compound	symmetry	theory	remark	result	experimental value
MnScTiO4	Imma	r2SCAN+U	-	largest atomic moment 4.22 μB; magnetisation 0.00 T; lead of parallel spins over the best other order -23 meV per magnetic atom	-
Fe₂BaO₄	P3̄1m	r2SCAN+U	-	largest atomic moment 3.64 μB; magnetisation 0.00 T; lead of parallel spins over the best other order -327 meV per magnetic atom	Fe2BaO4 (gamma, stuffed tridymite, orthorhombic Cmc2_1, Cmc21): ordered moment = 3.74 μB (for Fe, 300 K, neutron powder diffraction)
CuMnO₂H₂F₂	Cc	r2SCAN meta-GGA	-	largest atomic moment 4.07 μB; magnetisation 0.00 T; lead of parallel spins over the best other order -76 meV per magnetic atom	-
SnGaNiMn₂	P6̄m2	r2SCAN meta-GGA	-	largest atomic moment 3.78 μB; magnetisation 1.11 T; size of the spin polarisation at Fermi level 11 %; lead of parallel spins over the best other order 11 meV per magnetic atom	-
MnNiTl₂Cl₆	P4/mmm	PBE+U	-	largest atomic moment 4.44 μB; magnetisation 0.00 T; lead of parallel spins over the best other order -60 meV per magnetic atom	-
Bi₂Mn₂Mg	P4₂/nnm	r2SCAN+rVV10	-	largest atomic moment 4.30 μB; magnetisation 0.00 T; size of the spin polarisation at Fermi level 0.0 %; lead of parallel spins over the best other order -157 meV per magnetic atom	-
ScFeGa5	P4/mmm	r2SCAN meta-GGA	-	largest atomic moment 1.98 μB; magnetisation 0.00 T; size of the spin polarisation at Fermi level 0.0 %; lead of parallel spins over the best other order -202 meV per magnetic atom	-
SnTaTi₂	P4₂/mmc	GGA-PBE	-	largest atomic moment 0.10 μB; magnetisation 0.05 T; size of the spin polarisation at Fermi level 1 %; lead of parallel spins over the best other order 0.0 meV per magnetic atom	-
TiCoI₅	Cmme	r2SCAN+U+rVV10	-	largest atomic moment 2.56 μB; magnetisation 0.00 T; lead of parallel spins over the best other order -81 meV per magnetic atom	-
Co₆Ge	C2/m	r2SCAN meta-GGA	-	largest atomic moment 1.97 μB; magnetisation 1.60 T; size of the spin polarisation at Fermi level 67 %; lead of parallel spins over the best other order 82.5 meV per magnetic atom	-
MnSeI	C2/m	r2SCAN+rVV10	the magnetic order is undecided	largest atomic moment 3.92 μB; magnetisation 0.57 T; size of the spin polarisation at Fermi level 100 %; lead of parallel spins over the best other order 3 meV per magnetic atom	-
Ni₃CoSc₂Si₄	P4̄m2	r2SCAN meta-GGA	-	largest atomic moment 0.89 μB; magnetisation 0.10 T; size of the spin polarisation at Fermi level 5 %; lead of parallel spins over the best other order 11.1 meV per magnetic atom	-
FeCa₂SeCl₄	P1̄	r2SCAN+U+rVV10	-	largest atomic moment 3.43 μB; magnetisation 0.00 T; lead of parallel spins over the best other order -117.6 meV per magnetic atom	-
Na2MnTe2	Ibam	r2SCAN meta-GGA	-	largest atomic moment 4.22 μB; magnetisation 0.00 T; lead of parallel spins over the best other order -185 meV per magnetic atom	-
ZnNi₂Mn	Fm3̄m	r2SCAN meta-GGA	-	largest atomic moment 3.63 μB; magnetisation 1.22 T; size of the spin polarisation at Fermi level 26 %; lead of parallel spins over the best other order 35.7 meV per magnetic atom	-
CoTi2O5	Cmcm	r2SCAN+rVV10	-	largest atomic moment 2.47 μB; magnetisation 0.00 T; lead of parallel spins over the best other order -24 meV per magnetic atom	-
WGdO₄Cl	C2/m	r2SCAN meta-GGA	the magnetic order is undecided	largest atomic moment 6.88 μB; magnetisation 0.00 T; lead of parallel spins over the best other order 0.0 meV per magnetic atom	-
BiCuF6	R-3m	r2SCAN meta-GGA	-	largest atomic moment 1.19 μB; magnetisation 0.00 T; lead of parallel spins over the best other order -32 meV per magnetic atom	-
Rb2OsO4	I4/mmm	r2SCAN meta-GGA	the magnetic order is undecided	largest atomic moment 0.45 μB; magnetisation 0.14 T; size of the spin polarisation at Fermi level 76 %; lead of parallel spins over the best other order 0.0 meV per magnetic atom	-
NpSi₂	I4₁/amd	GGA-PBEsol	-	largest atomic moment 3.31 μB; magnetisation 0.00 T; size of the spin polarisation at Fermi level 0.0 %; lead of parallel spins over the best other order -109 meV per magnetic atom	-
FeTiO3	P42/nmc	r2SCAN+U	-	largest atomic moment 3.55 μB; magnetisation 0.00 T; lead of parallel spins over the best other order -16 meV per magnetic atom	FeTiO3 (R-3): ordered moment = 4 μB (for Fe, approximate, neutron diffraction)
NbTcO4	P21	r2SCAN meta-GGA	-	largest atomic moment 1.08 μB; magnetisation 0.00 T; lead of parallel spins over the best other order -169 meV per magnetic atom	-
CuRa₂TeO₆	I4/mmm	r2SCAN meta-GGA	-	largest atomic moment 0.64 μB; magnetisation 0.00 T; lead of parallel spins over the best other order -35 meV per magnetic atom	-
Co2ZrGe	Fm-3m	r2SCAN meta-GGA	-	largest atomic moment 1.21 μB; magnetisation 0.42 T; size of the spin polarisation at Fermi level 100 %; lead of parallel spins over the best other order 140 meV per magnetic atom	-
FeNa₂BO₄	Pc	r2SCAN+U	-	largest atomic moment 3.75 μB; magnetisation 0.00 T; lead of parallel spins over the best other order -10 meV per magnetic atom	-
Fe₂BrF₅	Imm2	r2SCAN+U	-	largest atomic moment 4.01 μB; magnetisation 0.00 T; lead of parallel spins over the best other order -134 meV per magnetic atom	-
CrBaS₂	P4/nmm	r2SCAN+rVV10	-	largest atomic moment 3.28 μB; magnetisation 0.00 T; size of the spin polarisation at Fermi level 0.0 %; lead of parallel spins over the best other order -4 meV per magnetic atom	-
BaLa2Cr2TiO9	P-3m1	r2SCAN+U	-	largest atomic moment 2.33 μB; magnetisation 0.00 T; lead of parallel spins over the best other order -82 meV per magnetic atom	-
Fe₁₃Y₆Sb	I4/mcm	r2SCAN meta-GGA	the magnetic order is undecided	largest atomic moment 2.88 μB; magnetisation 0.00 T; size of the spin polarisation at Fermi level 0.0 %; lead of parallel spins over the best other order -1 meV per magnetic atom	-
NiMn2WO6	R3	GGA-PBE	-	largest atomic moment 3.84 μB; magnetisation 0.00 T	-
AlSc₂FeO₆	P6̄m2	r2SCAN+U	-	largest atomic moment 3.79 μB; magnetisation 0.00 T; lead of parallel spins over the best other order -239 meV per magnetic atom	-
Fe3Co3Si2	Pn-3m	r2SCAN+rVV10	-	largest atomic moment 2.93 μB; magnetisation 1.49 T; size of the spin polarisation at Fermi level 99 %; lead of parallel spins over the best other order 150 meV per magnetic atom	Fe1.5Co1.5Si (alloy, Fm-3m): saturation moment per atom = 1.405 μB (1.8 K, SQUID magnetometry)